When MoCo2 (space group Immm) is calculated with PET-OMat-S (machine-learned potential), the K0 is 220 GPa.

We ran hybrid DFT (HSE06) on the Pt-Au-Zn compound Pt2AuZn (space group Pmm2) and found that its calculated band-gap energy is 0.00 eV.

When AgCuGa2Te3S (space group Cm) (+3% biaxial strain in the (001) plane, other dimensions held) is calculated with DFT (r2SCAN), the elastic strain energy is 16.39 meV atom⁻¹ and the average in-plane stress (σxx + σyy)/2 (tensile > 0) is 3.090 GPa.

We ran MS1 on c-BP and found that its calculated band-gap energy is 1.79 eV. Experimentally, it has a band gap of 2.1 eV (zincblende, 300 K).

When the Ti-Sn compound TiSn (space group P63/mmc) is calculated with vdW-DF-C09, the D(E) averaged from about 0.2 eV below to about 0.2 eV above EF is 0.653 states/eV per atom and the Fermi-surface average of vF is 2.882 10⁵ m/s.

When Co2PdAl3 (space group P-3m1) is calculated with EAM (force field), the frequency of the highest optical mode at Γ in the computed cell is 295.6 1/cm and the PdAl–CoAl mixing energy (Pm-3m endmembers as reference) is 22.84 meV atom⁻¹.

We ran DFT (r2SCAN) on the silver mercury tin selenide Ag2HgSnSe4 (space group I-42m) and found that its mass density is 6.265 g/cm3, its average distance from each atom to its closest neighbor is 2.603 Å, its unit-cell edge length a is 6.037 Å, its unit-cell edge length c is 12.38 Å and its mean Hg-site bond distance (CN = 4) is 2.702 Å. In experiments on Ag2HgSnSe4 (orthorhombic, Pmn21), the density is 6.523 g/cm³ (calculated from X-ray data).

We ran WC on the Ti-Nb-W-Al compound TiNbWAl (space group P4mm) and found that its D(E) averaged from about 0.2 eV below to about 0.2 eV above EF is 0.567 states/eV per atom and its Fermi-surface average of vF is 2.715 10⁵ m/s.

When SnGe5Si2 (space group Cmm2) (ε_biax = +4.5% in the (001) plane) is calculated with HISS+SOC, the elastic strain energy is 40.62 meV atom⁻¹ and the average in-plane stress (σxx + σyy)/2 (tensile > 0) is 5.901 GPa.

When the Mg-Sc-In compound MgSc2In (space group P4/mmm) is calculated with LAK, the D(E) averaged from about 0.2 eV below to about 0.2 eV above EF is 0.747 states/eV per atom and the Fermi-surface average of vF is 3.050 10⁵ m/s.

We ran DFT (r2SCAN) on the hafnium tin sulfide HfSnS2 (space group R-3m) (remark: without LO-TO splitting) and found that its highest phonon wavenumber at q = 0 (without LO–TO splitting) is 350 1/cm.

When the scandium iridium nickel boride ScIr2NiB (space group P4/mmm) is calculated with DFT (r2SCAN), the D(E) averaged from about 0.2 eV below to about 0.2 eV above EF is 0.176 states/eV per atom.

When lonsdaleite Si (ε_biax = -1.5% in the (0001) plane) is calculated with PET-OMat-S (machine-learned potential), the average volume per atom is 19.9 Å^3/atom. When unstrained Si (Fd-3m) is measured, the volume is 20.02 Å³/atom (diffraction).

When InGaScAsS3 (space group Cm) is calculated with DFT-LDA, the formation energy per atom is -0.81 eV per atom.

When Y2SeS2 (space group C2/m) is calculated with PET-OMat-S (machine-learned potential), the K0 is 47 GPa.

When HfSi2GeO8 (space group Cmmm) is calculated with DFT (r2SCAN), the calculated Eg (direct) is 3.863 eV.

When the Ta-Mo compound TaMo8 (space group I4/mmm) (at p = 3 GPa) is calculated with DFT (r2SCAN), the frequency of the lowest Γ-point optical mode (negative values denote imaginary frequencies) is 129.0 1/cm.

When Cs4Hg2PAs (space group P-6m2) is calculated with HSEsol, the calculated band-gap energy is 0.00 eV.

We ran PET-MAD-S 1.6 (machine-learned potential) on Fr5HF4 (space group I4/m) and found that its elastic stiffness constant C44 is 8.27 GPa, its Poisson's ratio (Voigt–Reuss–Hill average) is 0.316, its longitudinal sound speed in the polycrystalline material is 2.322 km s⁻¹, its isotropic aggregate VS is 1.204 km s⁻¹ and its θD from elastic constants is 128.8 K.

When Cu2GeCl6 (space group R-3) (on the lattice of Cu2SnCl6) is calculated with HSE06+D3, the frequency of the lowest Γ-point optical mode (negative values denote imaginary frequencies) is 59.20 1/cm.

When RbHS (space group I4/m) (with the lattice vectors of CsHS) is calculated with hybrid DFT (HSE06), the calculated band-gap energy is 4.03 eV.

We ran SCAN on VGeBi (space group I4mm) and found that its D(E) averaged from about 0.2 eV below to about 0.2 eV above EF is 0.803 states/eV per atom and its Fermi-surface average of vF is 3.881 10⁵ m/s.

When rutile NbO2 (space group P42/mnm) (with the lattice vectors of MoO2) is calculated with DFT (PBEsol), the D(E) averaged from about 0.2 eV below to about 0.2 eV above EF is 0.752 states/eV per atom.

When AlSCl (space group P-1) is calculated with rMS-RPBEl, the calculated band-gap energy is 4.50 eV.

We ran DFT (PBEsol) on Sn3Ge2Si (space group Imm2) and found that its calculated band-gap energy is 0.00 eV.

We ran r2SCAN+D3(BJ) on the barium aluminum carbide BaAl2C2 (space group P-3m1) and found that its formation energy per atom is -0.11 eV per atom.

When NiIn (space group P6/mmm) (on the lattice of CuIn) is calculated with PET-OMat-S (machine-learned potential) (remark: without LO-TO splitting), the highest phonon wavenumber at q = 0 (without LO–TO splitting) is 200 1/cm.

We ran M06-2X on the potassium niobium chloride KNbCl6 (space group R-3) (at p = 8 GPa) and found that its calculated Eg (direct) is 5.964 eV.

We ran DFT (PBEsol) on Sc3In3Al2N8 (space group P2/m) (remark: doubtful) and found that its hole effective mass (harmonic mean over directions) is 0.594 m₀.

We ran HSE06+D3(BJ) on the zinc indium selenide ZnIn2Se4 (space group R3m) (with the lattice vectors of ZnIn2S4) and found that its calculated band-gap energy is 1.24 eV. In experiments on unstrained ZnIn2Se4 (defect chalcopyrite, I-4), the band gap is 1.82 eV (298 K).

When the Co-Pt-Cu compound CoPt2Cu (space group C2/m) is calculated with hybrid DFT (HSE06), the net spin moment is 0.64 μB per atom.

When the tantalum niobium arsenide TaNbAs4 (space group Cm) (uniaxial [001] strain of -3%) is calculated with MACE-MPA-0 (machine-learned potential) (remark: without LO-TO splitting), the highest phonon wavenumber at q = 0 (without LO–TO splitting) is 265 1/cm.